Calculated properties

- ZnSiPAs (#160): SevenNet-l3i5 (machine-learned potential) V/N 20.9 Å3/atom
- B1 silicon carbide: LDA V/N 8.0 Å3/atom; vs experiment: SiC (R3m): volume 10.33 Å³/atom (diffraction)